formula; space group; case; measured; method; result
LaTiOS2; Pnma; -; -; r2SCAN+rVV10; net magnetic moment 0.00 μB per atom
AcTeSe; P4bm; -; -; r2SCAN+rVV10; "density 7.76 g/cm³; energy above competing phases -1 meV/atom; cohesive energy 4.92 eV/atom; states at Fermi level 0.12 per eV per atom"
pyrite FeS2; Pa-3; -; volume 13.24 Å³/atom (diffraction); r2SCAN+rVV10; volume 13.0 Å³ per atom
Na11Hg2Cd2; #35; -; -; r²SCAN; "share of sunlight that a flat surface absorbs 17 %; plasmonic quality −ε1/ε2 at 555 nm 2.94; reflectance at 555 nm 80 %; transmittance of daylight through a film 10 nm thick 63 %; contrast of the reflectance between polarisations at 555 nm 16 points; ratio of the second-greatest to the greatest of the three principal plasma energies 0.56"
NaScO2; I41/amd; -; -; r²SCAN; "density 3.68 g/cm³; energy above competing phases 78 meV/atom; cohesive energy 5.73 eV/atom"
LaPd2In; P63/mmc; -; -; r²SCAN; "density 8.76 g/cm³; energy above competing phases -9 meV/atom; cohesive energy 4.48 eV/atom; states at Fermi level 0.49 per eV per atom"
ZnC2N4H2; P21/c; -; -; r2SCAN+rVV10; volume 10.1 Å³ per atom
TlBC4N4; #119; -; -; r²SCAN; "electronic permittivity 2.47; lowest optical vibration at Γ -18 cm⁻¹; highest vibration at Γ, with the longitudinal shift 2299 cm⁻¹"
LiSi6S; R-3m; -; -; r²SCAN; net magnetic moment 0.00 μB per atom
orthorhombic PdSe2; #61; -; -; r2SCAN+rVV10; "plasmonic quality −ε1/ε2 at 633 nm 0.00; reflectance at 633 nm 47 %; transmittance of daylight through a film 10 nm thick 30 %; contrast of the reflectance between polarisations at 633 nm 7 points; mean ε2 of the transitions between bands from 800 to 2500 nm 4.4; mean absorption of a small sphere in water from 700 to 1350 nm 1.9 μm² per μm³"
W3SiP2; #189; -; -; r²SCAN; theoretical band gap 0.00 eV
Ca2SnS3; P-3m1; -; -; HSE; theoretical band gap 2.25 eV
Cs2SrCdBr6; P-3m1; -; -; HSE; theoretical band gap 4.36 eV
YCoC; #131; -; -; PET-OMat; rise of pressure for each kelvin at fixed volume and 300 K by a learned potential 3.34 MPa/K
PdAu2; Immm; -; -; r²SCAN; net magnetic moment 0.00 μB per atom
Ti2BN; #63; -; -; PBEsol, at 300 K with vibrations; volume at 300 K with vibrations by PBEsol 10.00 Å³ per atom
Sb4O5Br2; #14; -; -; HSE; theoretical least direct gap 3.65 eV
Cs2BiInBr6; I4/m; -; -; HSE; theoretical least direct gap 1.12 eV
NaAsF6; Cm; -; -; r²SCAN; theoretical band gap 6.58 eV
Cs2O2; #71; -; -; evGW0; theoretical band gap 4.09 eV
MgMnBr6; #148; -; -; r2SCAN+rVV10; formation energy -1.00 eV per atom
NHF6; #119; -; -; r2SCAN+rVV10; "density 1.81 g/cm³; cohesive energy 2.28 eV/atom"
Cs2TiS3; #63; -; -; r²SCAN; "density 3.60 g/cm³; energy above competing phases -67 meV/atom; cohesive energy 4.12 eV/atom"
La2SbH3; P-3m1; temperature: 300, bands: hse06, carriers: holes, doping: 19; -; strained cells' stresses (r2SCAN); longitudinal modulus, as AMSET was given it 112 GPa
LiScB2C2; P-6m2; -; -; r²SCAN; "energy above competing phases 64 meV/atom; states at Fermi level 0.18 per eV per atom"
Ba2PN3; #63; -; -; r²SCAN; static dielectric constant 17.9
Ca3Pb; #221; -; -; r²SCAN; net magnetic moment 0.00 μB per atom
Mg3Sb; #221; -; -; r²SCAN; resistivity at 300 K of a square wire 8 nm wide in r2SCAN 22.9 μΩ cm
BiSbTeS2; #160; -; -; HSE; theoretical band gap 1.13 eV
RbCdBO3; #198; -; -; HSE; theoretical band gap 3.28 eV
Lu3Ru2Ge3; #63; -; -; r²SCAN; "spin polarisation of the current, negative for the minority spin 0.0 %; lowest plasma frequency of any direction 1.71 eV; highest plasma frequency of any direction 2.98 eV; resistivity times mean free path 33.3 10⁻¹⁶ Ω m²; resistivity times mean free path, along the best axis 21.0 10⁻¹⁶ Ω m²; resistivity times mean free path, along the worst axis 55.7 10⁻¹⁶ Ω m²"
NaAlF4; #63; -; -; r²SCAN; "electronic permittivity 1.83; lowest optical vibration at Γ 21 cm⁻¹; highest vibration at Γ, with the longitudinal shift 752 cm⁻¹; mean frequency of the polar vibrations 40 cm⁻¹"